Computed values

* Ba2SrZrH2O4 [P21/c]: r²SCAN ΔHf -2.52 eV/atom
* TiGeAs [P4/nmm], (001) surface: r²SCAN surface energy σ 0.87 J m⁻²
* CsNi4CuSnS2 [P4/mmm]: r²SCAN+rVV10 ΔHf -0.50 eV/atom
* Al7VO12 [R3]: r²SCAN+U site magnetic moment (max.) 1.52 Bohr magnetons, μ_0M_s 0.00 T, energy gain of the FM state over the most stable alternative spin configuration -2 meV per magnetic atom
* Al8SnO14 [C2/m]: r²SCAN volume per atom 10.1 Å³ per atom
* CsCuHfSe3 [P21/m]: r²SCAN+rVV10 shear elastic modulus 22 GPa, E-modulus 54 GPa
* Ni7Te4 [Immm]: r²SCAN (remark: the magnetic order is undecided) magnetization M 0.00 μB/atom
* Y16AuGa15O48 [P-1]: r²SCANh ΔHf -2.94 eV/atom
* SbSeCl [P3m1]: r²SCAN+D4 bulk modulus 23 GPa
* Pd4Si [Cmmm], (021) surface: r²SCAN vacuum work function 4.81 eV
* KSnOF3 [Pnma]: an optimally tuned hybrid (PBE-based) tuned short-range Hartree–Fock exchange fraction 29.7 %, spread Ω of the Wannier function used in the optimal tuning 0.90 Å²
* Eu3(BO3)2 [C2/c]: r²SCAN site magnetic moment (max.) 6.74 Bohr magnetons, μ_0M_s 1.65 T, energy gain of the FM state over the most stable alternative spin configuration 5 meV per magnetic atom
* La2BiO2 [P21/c], (21-2) surface: r²SCAN surface energy σ 0.72 J m⁻²
* Sr6Mn2TiGe3O18 [P-3m1]: r²SCAN site magnetic moment (max.) 2.42 Bohr magnetons, μ_0M_s 0.00 T, energy gain of the FM state over the most stable alternative spin configuration -18 meV per magnetic atom
* cubic copper oxyselenite: r²SCAN+U ρ 5.03 g/cm³, energy above the convex hull of competing phases 2 meV per atom
* Ag3Ga4O8 [R-3m], neutral missing O atom, under oxygen-rich conditions: r²SCAN E_f 0.14 eV
* Zn3MoO6 [P-421m], (001) surface: HSE06, as a correction to r²SCAN+rVV10 ionization potential from the HSE06 hybrid functional 10.23 eV, EA (HSE06, most stable surface) 6.99 eV
* Ni3BeSi2 [P212121], H at an interstitial site: r²SCAN binding energy for single-H insertion -1.06 eV, ΔV on adding one H atom 3.2 Å^3, change in total magnetization of the cell upon insertion of one H atom 0.00 Bohr magnetons
* Na2TiAs2 [Ibam]: r²SCAN+rVV10 volume per atom 25.2 Å³ per atom
* ThRu2Si2 [I4/mmm], (001) surface: r²SCAN (remark: on (001), next to Si and Th) r2SCAN activation energy for H2 dissociation from the gas phase 0.28 eV, r2SCAN H2* dissociation barrier 0.39 eV, ETS for H2 dissociation in r2SCAN 0.28 eV, r2SCAN dissociative adsorption energy of H2 (adjacent fragments) 0.07 eV
* Fe2Cr3O12 [P-1]: r²SCAN+U volume per atom 13.4 Å³ per atom
* Ga12SbP11 [Cm]: r²SCAN+rVV10 shear elastic modulus 54 GPa, E-modulus 134 GPa
* NiCu2Be2 [P4/mbm]: r²SCAN volume per atom 9.7 Å³ per atom
* Sr2La2Mg2TaSbO12 [R3], (01-18) surface: r²SCAN surface energy σ 1.38 J m⁻²
* Al2TiV3O8 [R-3m], neutral missing O atom, under oxygen-rich conditions: r²SCAN E_f 5.97 eV
* Cs5As3O10 [C2/c]: r²SCAN+rVV10 magnetization M 0.00 μB/atom
* Ag15Co15Pt2InSbO38 [P3]: r²SCAN+U+rVV10 ρ 7.69 g/cm³, energy above the convex hull of competing phases 58 meV per atom
* GaAlO3 [P2/c]: HSE theoretical Eg 5.94 eV; vs lab value: GaAlO3 (alloy, R-3c): band gap 6.45 eV (film, XPS energy-loss onset)
* GeTa4O12 [I-4]: r²SCAN magnetization M 0.00 μB/atom
* alarsite (aluminum arsenate): r²SCAN+rVV10 shear elastic modulus 27 GPa, E-modulus 65 GPa
* Na2Nb6C3O6 [P63/mcm]: r²SCAN ΔHf -1.84 eV/atom
* BiTi(PO4)3 [R-3]: r²SCAN+U+rVV10 volume per atom 13.4 Å³ per atom